When the (010) surface of FeNiB [Ima2] (10.0 Å film) is calculated with DFT (PBEsol), the work function φ is 4.04 eV.

In experiments on WN (phase not stated), the work function is 5 eV (capacitor top electrode material). We ran DFT (PBE) on a (11-20) slab of hexagonal tungsten mononitride [P-6m2, No. 187] (7.1 Å film) and found that its work function φ is 4.48 eV.

When TiO2 (anatase, I41/amd) is measured, the ionisation energy is 7.3 eV (valence band maximum relative to vacuum). When a (10-11) slab of titanium dioxide [P6222, No. 180] (7.8 Å film) is calculated with DFT (r2SCAN), the ionization energy is 8.24 eV.

When Cs2InAlBrCl5 [I4mm] is calculated with DFT (PBEsol), the ΔH_f is -1.64 eV per atom.

We ran DFT (PBEsol) on a neutral O vacancy (site 1 of 6) in MgZn5O6 [P3m1] (36-atom cell) and found that its avg. 1NN radial relaxation around the defect (+ outward, − inward) is -0.216 angstrom and its maximum host-atom displacement is 0.311 angstrom.

We ran DFT (LDA) on the (11-20) surface of PtPdNi2Si2 [P3m1] (5.8 Å film) and found that its specific surface energy is 1.97 J m-2.

We ran DFT (PBE) on a La atom occupying a Ba lattice site (La_Ba) in Ba2HfS4 [I4/mmm, No. 139] (10% La) and found that its unit-cell edge length a is 4.965 angstrom, its unit cell dimension c is 15.66 angstrom, its average of the 9 shortest interatomic distances from the doping site is 3.192 angstrom and its relative change in mean atomic volume is -1.294 %.

We ran DFT (PBE) on AsTaO4 [Pnna, No. 52] and found that its volume is 13.8 A^3/atom.

When a (010) slab of Zr2NbN3 [Immm, No. 71] (4.5 Å film) is calculated with DFT (PBE), the specific surface energy is 1.31 J m-2.

When GaAlSb2 [Cm] is calculated with PET-MAD-S 1.6 (machine-learned potential), the volume is 29.2 A^3/atom.

We ran DFT (PBEsol) on the (110) surface of Heusler VMn2Al [Fm-3m] (8.1 Å film) (remark: doubtful) and found that its magnetic moment is 0.70 μB per atom.

When a neutral vacant N site (Va_N) (next to 1 Si) in Hf3Si3N8 [R3, No. 146] (28-atom cell, from the pure elements) is calculated with DFT (PBEsol) (remark: doubtful), the formation energy E_f is 3.69 eV.

As measured, SnSSe (alloy, P-3m1) has a band gap of 1.59 eV (nanostructure, diffuse reflectance). We ran PBE+D3(BJ) on a 2D slab of SnSSe [Cm, No. 8] (2 layers) and found that its calculated bandgap is 0.85 eV.

We ran SevenNet-l3i5 (machine-learned potential) on a Mg atom occupying a Li lattice site (Mg_Li) in LiPd7 [Fm-3m, No. 225] (1 in 4) and found that its substitution energy E_sub is -0.89 eV.

When TaVS5 [Pmm2] is calculated with DFT (PBE), the DOS near E_F (about ±0.2 eV) is 0.270 states/eV per atom.

When a neutral S-on-W antisite defect (S_W) (next to 5 S and 1 Se) in a sheet of W2MoS5Se (27-atom cell, from the pure elements) is calculated with DFT (PBEsol) (remark: doubtful: it includes the strain energy of another functional's geometry), the formation energy E_f is 5.47 eV.

When a (11-20) slab of CdZnSSe [P3m1, No. 156] (6.1 Å film) is calculated with PBE0@PBE, the ionization energy is 7.04 eV.

We ran DFT (LDA) on TaNbN2 [P-6m2, No. 187] and found that its unit-cell edge length a is 2.917 angstrom and its unit cell dimension c is 5.702 angstrom.

Experimentally, AlN (P63mc) has an electron affinity of 1.9 eV. We ran HSE06@PBE on the (110) surface of AlN [F-43m] (18.5 Å film) and found that its CBM depth below vacuum is 2.42 eV.

We ran DFT (r2SCAN) on a (11-20) slab of lutetium fluoride [P-3m1, No. 164] (7.7 Å film) and found that its CBM depth below vacuum is 1.61 eV.

When cubic titanium pyrophosphate [Pa-3, No. 205] is calculated with DFT (PBEsol), the ΔH_f is -2.56 eV per atom.

When the (100) surface of Sr2MgB2O6 [C2/m] (7.9 Å film) is calculated with PBE0@PBE, the ionization energy is 6.16 eV.

When a 2D slab of alpha-tin monoxide (1 layer) is calculated with DFT (LDA), the cleavage energy is 0.50 J m-2.

When a (11-20) slab of wurtzite boron nitride (7.6 Å film) is calculated with DFT (PBE), the ionization energy is 6.62 eV.